Benchmark for delafossite AgTaN2

Lattice constant c. Calculations give 18.9 Å with r²SCAN. Measurements give 18.81 Å (powder).

Lattice constant a. Calculations give 3.142 Å with r²SCAN. Measurements give 3.141 Å (powder).